Simulation summary

D022 VAl3 (I4/mmm), +6.75% shear strain between [100] and [001] | DFT (r2SCAN) (remark: without LO-TO splitting) | highest phonon wavenumber at q = 0 (without LO–TO splitting) 406 cm-1
tetragonal TaRu5Al4 (P4/mmm) | DFT (PBEsol) | lattice constant a 3.033 Å | lattice constant c 14.91 Å | mass per unit volume 9.616 g/cc | nearest-neighbor distance averaged over all atoms 2.597 Å
rhombohedral SiP (R3m) | rev-vdW-DF2 | average volume per atom 20.5 Å^3/atom [experiment: SiP (Cmc21): volume 20.64 Å³/atom (293 K, diffraction)]
tetragonal AgSc2In (P4/mmm) | PET-OMat-S (machine-learned potential) | average volume per atom 21.6 Å^3/atom
tetragonal KAgPo (P4/nmm) | PET-MAD-S 1.6 (machine-learned potential) | G_VRH 9.91 GPa | VRH Young's modulus 26.07 GPa | elastic stiffness c11 43.23 GPa | elastic stiffness c12 8.07 GPa | elastic stiffness c13 18.71 GPa | elastic stiffness c33 35.17 GPa
trigonal GeSi2 (P-3m1), +1.5% biaxial strain in the (0001) plane | SCAN+rVV10 | calculated smallest valence-to-conduction band gap at the same k-point 1.214 eV
Au3Sn6BiSb2 (C2/m), +1.5% uniaxial strain along [001] | hybrid DFT (HSE06) | calculated E_gap 0.00 eV
hexagonal Hf6NiGe2 (P-62m), +0.5% uniaxial strain along [0001] | DFT (r2SCAN) | calculated E_gap 0.00 eV
cubic Mg2NiAu (Fm-3m) | vdW-DF-C09 | average volume per atom 15.5 Å^3/atom
hexagonal LuHAt2 (P63/mmc), at 2 GPa | r²SCAN+D3(BJ) (remark: without LO-TO splitting) | highest phonon wavenumber at q = 0 (without LO–TO splitting) 883 cm-1
orthorhombic MoPt3 (Pmmn) | HISS | average volume per atom 14.8 Å^3/atom
trigonal In5AlN6 (P31m) | evGW@r²SCAN | calculated E_gap 0.82 eV
Rb2KInBr4 (P2/m), -1% uniaxial strain along [001] | DFT (r2SCAN) | lattice constant a 8.318 Å | lattice parameter b 4.808 Å | lattice constant c 8.236 Å | mass per unit volume 3.447 g/cc | nearest-neighbor distance averaged over all atoms 3.353 Å | shortest bond length from In to its first coordination sphere 3.335 Å
cubic Ir2MgGa (Fm-3m) | DFT (LDA) | average volume per atom 13.8 Å^3/atom
cubic ZrNbGa4 (F-43m) | DFT (LDA) | density of states N(E) averaged over approximately EF ± 0.4 eV 0.340 states/eV per atom
hexagonal ordered Ba1.5Sr1.5BPO3 (P-6m2) | DFT (r2SCAN) (remark: doubtful) | direction-averaged hole mass mh (harmonic mean) 1.000 m₀
CuSnBiTe (R3m) | DFT (PBEsol) | minimum optical phonon frequency ω_min at the Γ point (imaginary modes negative) 26.11 cm-1
trigonal GeSb4Te7, +1.5% uniaxial strain along [11-20], other dimensions held | r²SCAN+rVV10 | calculated E_gap 0.35 eV [experiment: GeSb4Te7 (amorphous): optical gap 0.5 eV (film, optical transmission)]
rhombohedral MgLa2SnO6 (R-3), +0.8% uniaxial strain along [0001] | DFT (r2SCAN) | E(ε) − E(0) 0.549 meV/atom | applied uniaxial stress (σ > 0 for tension) 1.699 GPa
Ca4AgZn (P4/mmm) | PET-OMat-S (machine-learned potential) | average volume per atom 30.8 Å^3/atom
ZnMoN2 (P63mc) | PET-OMat-S (machine-learned potential) | minimum optical phonon frequency ω_min at the Γ point (imaginary modes negative) 51.72 cm-1
tetragonal Heusler Rh2CoSb | SevenNet-l3i5 (machine-learned potential) (remark: without LO-TO splitting) | highest phonon wavenumber at q = 0 (without LO–TO splitting) 183 cm-1
tetragonal Ta4Au (I4/m) | HISS | density of states N(E) averaged over approximately EF ± 0.2 eV 0.655 states/eV per atom
tetragonal BaGa3Mg (I4mm) | hybrid DFT (HSE06) | calculated E_gap 0.00 eV